DFT results

PET-MAD-S 1.6+D3(BJ) (machine-learned potential) run on InGaSe2, sheet, two layers, parallel, Se over Ga finished: binding energy of the two layers = 0.292 J/m²
PET-OMat-S (machine-learned potential) run on vacancy-ordered double perovskite Cl6Cs2Sn (Fm-3m, #225) finished: volume = 34.6 Å³ per atom [measured: volume = 30.78 Å³/atom (diffraction)]
HSE06@PBE run on Bi2Te3, two-dimensional crystal, parallel-stacked bilayer, Te on top of Bi finished: ionization potential = 5.14 eV
PBE+D3(BJ) run on S2W, two-dimensional crystal, parallel-stacked bilayer, S on top of S finished: ionization potential = 5.49 eV
PBE run on Mg3P2 (Pn-3m, #224) (remark: doubtful: it includes the strain energy of another functional's geometry) finished: formation energy = -0.45 eV per atom [measured: Mg3P2 (cubic, Ia-3): formation enthalpy = -466 kJ/mol]
PET-MAD-S 1.6 (machine-learned potential) run on N2NbTa (P321, #150) finished: formation energy = -1.30 eV per atom
optB88-vdW run on AsIn4N2Sb (Pmm2, #25), superlattice period 2 + 2 finished: formation energy = 0.15 eV per atom
PBEsol run on CdMgS4Zn2 (P3m1, #156), superlattice period 2 + 2 finished: volume = 21.3 Å³ per atom
r²SCAN run on BiLiO6Ti2 (R3, #146) finished: volume = 11.4 Å³ per atom
PBEsol run on HfLi2V (Pmmm, #47) finished: volume = 16.5 Å³ per atom
PBE+D3(BJ) run on CdF2, two-dimensional crystal, bilayer, 0° twist, F over deeper-lying F finished: ionization potential = 8.83 eV
r2SCAN+D3(BJ) run on AlBSb2 (P-4m2, #115) (remark: doubtful: it includes the strain energy of another functional's geometry) finished: formation energy = 0.23 eV per atom
MACE-MPA-0 (machine-learned potential) run on Zr4C2SeS (P-6m2), 1 + 1 superlattice finished: bulk modulus = 162 GPa
PBEsol run on HfTi (P-6m2, #187), superlattice period 3 + 3 finished: volume = 19.2 Å³ per atom
HSE06 run on Hf2OS (P-6m2, #187) (remark: doubtful: the step to a band edge, which was taken from another method's bands, may not hold here) finished: computed band gap = 0.00 eV
PBEsol+D3(BJ) run on Li2CuHgSb2 (P3m1), 3 + 3 superlattice finished: density of states within about 0.4 eV of the Fermi level = 0.296 states/eV per atom